Calculated properties

fcc copper was studied in CHGNet 0.3.0 (machine-learned potential), where its arithmetic mean of the Voigt and Reuss shear moduli equals 31.11 GPa, its E_VRH equals 87.99 GPa, its c11 equals 188.9 GPa, its c12 equals 162.0 GPa, its c44 equals 53.91 GPa and its ν_VRH equals 0.414. In experiments on it, the shear modulus is 44 GPa (approximate), the Young's modulus is 117 GPa (fcc), the C11 is 168 GPa (fcc, single crystal, 298 K), the C12 is 122 GPa (cubic, single crystal, 298 K, adiabatic), the C44 is 75.39 GPa (single crystal, 300 K) and the Poisson's ratio is 0.343 (rolled).